First-principles data

Task: estimate the DFT (PBEsol) result for zinc-blende HfC.
Answer: calculated VBM–CBM gap 0.19 eV

Task: estimate the RPBE+D3 result for Zn2Na2CSe in P4mm (remark: doubtful: it includes the strain energy of another functional's geometry).
Answer: formation energy from the elements -0.06 eV/atom

Q: What does r2SCAN meta-GGA give for In3Ga2AlAs6 in P3m1?
A: The direction-averaged hole mass mh (harmonic mean) is 0.107 m_e, the G_VRH is 34.67 GPa, the Hill Young's modulus EH is 88.06 GPa, the C11 is 112.7 GPa and the C12 is 42.80 GPa.

Task: estimate the PET-OMAD-S (machine-learned potential) result for Co2PF in R-3m.
Answer: G_VRH 35.78 GPa, Hill Young's modulus EH 100.8 GPa, C11 257.9 GPa, C12 124.2 GPa, C13 126.2 GPa and C33 430.8 GPa

Q: What does BLYP give for Cu5MgO6 in P3m1?
A: The density of states within about 0.4 eV of the Fermi energy is 0.968 states/eV per atom and the largest atomic spin magnetic moment is 0.048 μB.

Q: What does MACE-MPA-0 (machine-learned potential) give for hcp Mg (-2.4% biaxial strain in the (11-20) plane) (remark: without LO-TO splitting)?
A: The ω_max(Γ) is 243 cm^-1.
In the lab, unstrained Mg (hcp, P63/mmc) shows a highest zone-centre phonon of 7.23 THz (290 K, Γ3+ mode, from force-constant fit to measured phonon data).

Q: What does HSE06@PBE give for ZnCd2S3 in I-4m2 (+2% uniaxial strain along [100])?
A: The calculated min. direct gap is 2.218 eV.

Task: estimate the DFT (PBEsol) result for ordered GaP0.375As0.375Sb0.25 in Pm.
Answer: average volume per atom 23.0 Å³/atom

Q: What does DFT (PBEsol) give for delta-WC (-4.5% biaxial strain in the (0001) plane)?
A: The density of states within about 0.2 eV of the Fermi energy is 0.136 states/eV per atom, the ΔE vs. the undeformed cell is 133.4 meV/atom and the mean in-plane normal stress in the tension-positive convention is -49.76 GPa.

Task: estimate the PET-OMAD-S (machine-learned potential) result for Tl2SiSe3 in P-1.
Answer: average volume per atom 28.3 Å³/atom

Q: What does PBE+D3(BJ) give for HfTiSe4 in C2/m?
A: The calculated VBM–CBM gap is 0.00 eV.

Task: estimate the DFT (PBEsol) result for Pb6SSe3Te2 in Pm.
Answer: a 7.575 Å, b 4.369 Å, c-axis lattice parameter 10.70 Å, volumetric mass density 8.284 g/cm3, mean nearest-neighbour distance 3.049 Å and conventional-cell β 90.07 degrees

Q: What does DFT (PBE) give for Os2ReYSi2 in Cmmm (at 6 GPa)?
A: The density of states within about 0.2 eV of the Fermi energy is 0.691 states/eV per atom.

Task: estimate the r2SCAN meta-GGA result for VIn2PO8 in Amm2.
Answer: a 6.745 Å, b 5.546 Å, c-axis lattice parameter 8.246 Å, volumetric mass density 4.732 g/cm3, mean nearest-neighbour distance 1.700 Å and shortest In–neighbor distance in the first coordination shell 2.096 Å

Q: What does DFT (PBE) give for ordered PbHf0.5Zr0.5O3 in I4/m?
A: The calculated VBM–CBM gap is 2.10 eV.

Q: What does r2SCAN meta-GGA give for C15 Al2Ca?
A: The density of states within about 0.2 eV of the Fermi energy is 0.419 states/eV per atom, the G_VRH is 46.75 GPa, the Hill Young's modulus EH is 111.5 GPa, the C11 is 122.1 GPa, the C12 is 29.57 GPa and the C44 is 47.09 GPa.
Measurements on Al2Ca (Fd-3m) find a Young's modulus of 85.5 GPa (nanoindentation) and a C11 of 97 GPa.

Task: estimate the MACE-MPA-0 (machine-learned potential) result for AuLi2P in P6_3/mmc (+1.2% biaxial strain in the (0001) plane).
Answer: ΔE vs. the undeformed cell 2.373 meV/atom and mean in-plane normal stress in the tension-positive convention 1.974 GPa

Q: What does DFT (PBE) give for double perovskite Cs2AgSbCl6 in Fm-3m (-3% uniaxial strain along [001])?
A: The volumetric mass density is 3.709 g/cm3, the mean nearest-neighbour distance is 2.878 Å, the shortest Sb–neighbor distance in the first coordination shell is 2.657 Å, the longest Sb–X distance (X = first-shell neighbor) is 2.678 Å and the average lateral strain is 1.221 %.

Q: What does DFT (PBE) give for Si3C in R3m (-1.5% uniaxial strain along [1-100])?
A: The average volume per atom is 14.7 Å³/atom.

Task: estimate the DFT (PBEsol) result for YbNiSb in F-43m (+2.4% biaxial strain in the (001) plane) (remark: doubtful).
Answer: ε⊥ (normal to the (001) plane) -0.881 %

Task: estimate the DFT (PBE) result for CrMoC2 in Pmm2 (remark: doubtful: it includes the strain energy of another functional's geometry).
Answer: formation energy from the elements -0.07 eV/atom

Q: What does LAK give for ordered In0.75Al0.25N in Pm?
A: The electron band mass is 0.14 m_e.

Q: What does DFT (PBE) give for Sn2Ag in P6/mmm (at 4 GPa)?
A: The ΔV/V is -6.279 %.

Task: estimate the DFT (PBEsol) result for a two-dimensional crystal of ordered NbSe1.5S0.5 (+1.5% biaxial strain in its plane).
Answer: workfunction 5.75 eV